formula; symmetry; system; measured; method; remark; result
PtCo4Fe; #191; -; -; GGA-PBEsol; -; heat of formation 0.00 eV atom⁻¹
C6H5N3OS; #4; at 6 GPa; -; rVV10; doubtful; electron effective mass m* 6.15 m_e
Sn6SSeTe4; #8; -; -; GGA-PBEsol; -; "calculated density 5.659 g/cm3; mean nearest-neighbour distance 2.880 Å; length of lattice vector a 21.69 Å; unit cell dimension b 4.154 Å; unit-cell edge length c 9.130 Å; lattice parameter β (conventional cell) 107.9 degrees"
GaCo3; #225; -; -; LAK; -; "electronic density of states near the Fermi level (within about 0.2 eV) 0.801 states/eV per atom; ⟨v_F⟩ 3.285 10⁵ m/s; spin polarization near the Fermi level -66.38 %; largest local magnetic moment (spin contribution) 2.188 μ_B"
GeSb2Te4 (GST-124); -; 2D slab, +2% uniaxial strain along a shortest lattice vector, other dimensions held; -; r²SCAN; doubtful: the k-points may have missed a band edge, or a crossing of bands; CBM depth below vacuum 4.80 eV
NbHfZnC; #10; on the lattice of MgHfNbC; -; MACE-MPA-0 (machine-learned potential); -; "Hill-averaged shear modulus G_H 50.20 GPa; isotropic Young's modulus in the Voigt–Reuss–Hill (VRH) scheme 124.6 GPa; VRH Poisson's ratio 0.241; aggregate compressional wave velocity V_P 4.182 km s⁻¹; shear sound speed (polycrystalline) 2.443 km s⁻¹; elastic Debye temperature θ_D 312.4 K"
Co5W; #189; -; -; MACE-MPA-0 (machine-learned potential); -; heat of formation 0.03 eV atom⁻¹
HgSiS; #156; -; -; v2-sregTM; -; "optical absorption threshold at 10 per micron 1.047 eV; reflectance at 589 nm 43.49 %; refractive index at 589 nm 3.301; extinction coefficient κ (λ = 589 nm) 2.206; refractive index at 193 nm 1.694; extinction coefficient κ (λ = 193 nm) 2.010"
C5H5BrClN; #29; at 0.5 GPa; -; LDA; doubtful; m_h* (harmonic average over directions) 3.790 m_e
cubic antiperovskite SnBa3O; -; -; -; GGA-PBEsol; -; "Hill-averaged shear modulus G_H 28.05 GPa; isotropic Young's modulus in the Voigt–Reuss–Hill (VRH) scheme 68.52 GPa; stiffness matrix element C11 79.27 GPa; stiffness matrix element C12 21.92 GPa; stiffness matrix element C44 27.63 GPa; VRH Poisson's ratio 0.222"
ordered Zr0.5Ti0.5PdCuAl; #115; -; -; r²SCAN; -; "length of lattice vector a 4.370 Å; unit-cell edge length c 6.301 Å; calculated density 7.355 g/cm3; mean nearest-neighbour distance 2.660 Å; smallest first-neighbour distance of aluminum 2.626 Å; first-shell Al bond distance (max.) 3.150 Å"
CoIr4Zr5; #123; -; -; PBEsol+DMFT; -; "largest long-lived d-shell local moment in the paramagnetic state 0.477 μ_B; largest instantaneous d-electron local moment 1.483 μ_B; QP mass enhancement 1.195"
CoPtAg2Al4; P4mm; -; -; r²SCAN; -; "aggregate compressional wave velocity V_P 4.914 km s⁻¹; shear sound speed (polycrystalline) 2.435 km s⁻¹; elastic Debye temperature θ_D 333.2 K"
WAlInO6; #163; -; -; mBEEF; -; atomic volume 11.0 A^3/atom
NiFe7; #47; -; -; optPBE-vdW; doubtful: it includes the strain energy of another functional's geometry; heat of formation 0.02 eV atom⁻¹
Ag2Al2S3Te; C2; +0.8% uniaxial strain along [001]; -; LDA; -; calculated smallest valence-to-conduction band gap at the same k-point 1.390 eV
C6N6Se3; P21/m; -; C6N6Se3 (Pbca): volume = 20.38 Å³/atom (diffraction); MACE-MPA-0+D3(BJ) (machine-learned potential); -; atomic volume 15.3 A^3/atom
Co3PO7; R3m; -; -; SevenNet-0 (machine-learned potential); not the ground state; wavenumber of the lowest-lying optical phonon at the Brillouin zone centre (negative if imaginary) -38.84 cm-1
CuCaAs; #194; -; -; HSE06; -; calculated E_gap 0.55 eV
MnCoPt6; P4mm; -; -; MACE-MPA-0 (machine-learned potential); -; atomic volume 15.0 A^3/atom
Ga3AgFe2; #123; spins ferromagnetic; -; RPA@PBEsol; doubtful: it includes the strain energy of another functional's geometry; heat of formation -0.03 eV atom⁻¹
Al2Cu2PtIrHf2; #115; on the lattice of Ti2IrPtCu2Al2; -; r²SCAN; -; electronic density of states near the Fermi level (within about 0.2 eV) 0.449 states/eV per atom
RhCoTiSi; #65; at 2.5 GPa; -; GGA-PBEsol; -; atomic volume 12.4 A^3/atom
Zr2Ba2N5; #123; -; -; GGA-PBEsol; -; heat of formation -0.90 eV atom⁻¹
GaCdSbSe; #160; -; -; GW (G₀W₀@r2SCAN); -; calculated smallest valence-to-conduction band gap at the same k-point 1.006 eV
Nb3SnTe6; P6322; -; -; MACE-MPA-0 (machine-learned potential); -; atomic volume 29.1 A^3/atom
Fe7MnTa4Hf4; #215; -; -; HSE06; -; net magnetic moment μ 0.22 μB/atom
ordered ScInSe1.5Te1.5; #6; at 4 GPa; -; r²SCAN; -; electronic density of states near the Fermi level (within about 0.2 eV) 0.260 states/eV per atom
CdAg3; #221; on the lattice of Ag3In; -; PET-OMAD-S (machine-learned potential); -; "Hill-averaged shear modulus G_H 31.20 GPa; isotropic Young's modulus in the Voigt–Reuss–Hill (VRH) scheme 83.56 GPa; stiffness matrix element C11 116.2 GPa; stiffness matrix element C12 71.69 GPa; stiffness matrix element C44 39.13 GPa; VRH Poisson's ratio 0.339"
COS (carbon oxysulfide); #160; -; -; HSE06+D3(BJ); -; "stiffness matrix element C33 26.70 GPa; stiffness matrix element C44 1.93 GPa; VRH Poisson's ratio 0.266"
Co5CuGe3; #193; -; -; GGA-PBEsol; -; heat of formation -0.17 eV atom⁻¹
Ni2AgIO6; #146; +1% biaxial strain in the (0001) plane; -; GAM; not the ground state; net magnetic moment μ 0.40 μB/atom